antimony(V) oxide (#15); diffusion Monte Carlo on cohesion (with LDA's fixed nodes, against r2SCAN); correction by diffusion Monte Carlo to the cohesive energy 0.11 eV per atom
Au2 Hg1 S2 (#4); r2SCAN; energy of formation -0.16 eV per atom
Bi2 I5 Li11 (#160); r2SCAN; net moment 0.00 μB per atom
Ge1 Se3 Sr1 Th2 (#9); r2SCAN+rVV10; net moment 0.00 μB per atom
Ir2 La5 (#15); PBE; calculated band gap 0.00 eV
Co1 O6 Pb1 Te2 (#14); r2SCAN+U; net moment 0.00 μB per atom
Ir1 Sb1 Te1 (#29), start: r²SCAN; G0W0@r2SCAN; least direct gap by G0W0 from r2SCAN 1.33 eV; excess of the least direct gap over the band gap by G0W0 from r2SCAN 0.42 eV
Li4CaP2 (R-3m); HSE06; calculated band gap 1.75 eV
monoclinic ytterbia; r2SCAN; net moment 0.00 μB per atom
Cu1 P2 Rh1 Sr1 (#129); r2SCAN; net moment 0.00 μB per atom
Ge1 Li1 Sc2 Si1 (#65); PBE; density 3.56 g/cm³; energy above competing phases 91 meV/atom; cohesive energy 4.28 eV/atom; states at Fermi level 0.69 per eV per atom
NaEuSe2 (R-3m); r2SCAN; density 5.12 g/cm³; energy above competing phases 44 meV/atom; cohesive energy 3.78 eV/atom; states at Fermi level 0.69 per eV per atom
Na3AlF6 (Fm-3m); r2SCAN0; calculated band gap 9.76 eV
PuCoC2 (Amm2); the free ion's multiplets; free f ion's effective moment at 300 K 1.4 μB
Br2 I4 Pd1 Tl2 (#14); r2SCAN+rVV10; net moment 0.00 μB per atom
Al1 Be1 Pt2 (#4); r2SCAN; volume 13.3 Å³ per atom
LaMnO3 (C2/c); r2SCAN+U+rVV10; largest atomic moment 3.45 μB; magnetisation 0.78 T; size of the spin polarisation at Fermi level 100 %; lead of parallel spins over the best other order 95 meV per magnetic atom [experimental value: LaMnO3 (orthorhombic, Pnma): ordered moment = 3.7 μB (for Mn, 4.2 K)]
orthorhombic Ca₃AsN; r2SCAN+rVV10; shear modulus 51 GPa; Young's modulus 121 GPa
Al1 K1 Te2 (#15); r2SCAN+rVV10; calculated least direct gap 2.67 eV
Mn1 O6 Re2 (#12); r2SCAN+U; density 8.55 g/cm³; energy above competing phases 27 meV/atom; states at Fermi level 0.26 per eV per atom
Br6 Hf1 Mg2 (#156); r2SCAN+rVV10; density 5.14 g/cm³; energy above competing phases 54 meV/atom; cohesive energy 3.68 eV/atom
Ni9 Si4 Y1 (#140); r2SCAN; density 7.21 g/cm³; energy above competing phases 9 meV/atom; cohesive energy 5.20 eV/atom; states at Fermi level 0.69 per eV per atom
indium(III) oxide (#62); HSE06; calculated least direct gap 1.75 eV [experimental value: In2O3 (cubic, Ia-3): band gap = 2.8 eV]
FeNbSe2 (P3m1); r2SCAN+rVV10; density 6.25 g/cm³; energy above competing phases 257 meV/atom; cohesive energy 4.80 eV/atom
In1 Na1 Se4 Zn2 (#166); r2SCAN+rVV10; energy of formation -0.89 eV per atom
Cu1 K1 Mn3 P3 (#59); r2SCAN; net moment 0.00 μB per atom
Cu2 Li5 Nd1 (#63); r2SCAN; volume 19.4 Å³ per atom
Sr2Co2O5 (Ima2); r2SCAN+U; volume 13.1 Å³ per atom [experimental value: volume = 13.36 Å³/atom (diffraction)]
Mn4 Si1 (#87); r2SCAN; largest atomic moment 3.37 μB; magnetisation 0.00 T; size of the spin polarisation at Fermi level 0.0 %; lead of parallel spins over the best other order -209 meV per magnetic atom
Au1 Cl2 Na1 (#140); r2SCAN; density 4.86 g/cm³; energy above competing phases 128 meV/atom; cohesive energy 2.85 eV/atom
Cl6 O2 S2 (#2); r2SCAN+D4; volume 25.9 Å³ per atom
cubic rubidium cadmium fluoride; HSE06; calculated band gap 5.23 eV